## thorium palladium silicide (ThPd2Si2) (I4/mmm), (103) surface plane
r2SCAN meta-GGA results
vacuum work function: 3.92 eV

## cesium thallium selenide (CsTl3Se2) (C2/m), neutral Se vacancy defect, Se-rich
r2SCAN meta-GGA results
E_f: 2.29 eV

## tricalcium aluminate (I4/mmm)
HSE06 hybrid DFT results
computed band gap Eg: 4.25 eV

## Ga5As3Te3 (Pmm2)
HSE06 hybrid DFT results
computed min. direct gap: 0.36 eV
computed band gap with SOC: 0.34 eV

## cadmium gold fluoride (CdAu2F8) (P4/mcc)
r2SCAN meta-GGA results
ρ: 6.40 g/cc
formation energy with respect to competing phases: -64 meV atom⁻¹
atomization energy per atom: 2.94 eV/atom

## ilmenite magnesium metastannate, Pd incorporated on the Sn sublattice
the study of a defect (r²SCAN, against HSE06's band edges) results
energy of formation of the defect with the Fermi energy at the gap centre, in the growth limit that favours it: 0.74 eV

## gadolinium vanadate (I41/amd)
r²SCAN+U results
ΔHf: -3.18 eV/atom

## lanthanum palladium phosphide (LaPd3P2) (C2/m)
r2SCAN meta-GGA results
shear modulus: 46 GPa
Young's modulus of elasticity: 125 GPa

## NiCdIn4 intermetallic (I4/mcm), (100) surface plane, non-spin-polarized
r2SCAN meta-GGA results
vacuum work function: 4.06 eV

## cadmium indium fluoride (CdIn2F4) (I4/mmm)
r²SCAN+rVV10 results
ρ: 6.13 g/cc
formation energy with respect to competing phases: -1 meV atom⁻¹
atomization energy per atom: 3.62 eV/atom

## zinc beryllium selenide (ZnBe3Se4) (P-43m)
HSE06 hybrid DFT results
computed band gap Eg: 3.55 eV

## Co5Au3 intermetallic (Cmmm)
r2SCAN meta-GGA results
net spin moment: 1.24 Bohr magnetons per atom

## B2 ZnAu (Pm-3m), compare: structure
DFT (PBEsol) results
volume calculated with the PBEsol functional: 15.30 Å³/atom
PBEsol formation energy: -0.227 eV/atom
lab value: volume 16.23 Å³/atom (diffraction), formation enthalpy -46.1 kJ/mol, or -0.239 eV/atom (298 K)

## Ti2CuIn intermetallic (P4/mmm)
r²SCAN+rVV10 results
average energy of a set of vacancies: 1.83 eV

## BaGa2GeS6 (P1)
HSE06 hybrid DFT results
computed min. direct gap: 3.86 eV
computed band gap with SOC: 3.75 eV
lab value: BaGa2GeS6 (trigonal, R3): band gap 3.26 eV

## MnFe5Al6 intermetallic (Cmmm), non-spin-polarized
r2SCAN meta-GGA results
volume per atom: 11.6 Å³/atom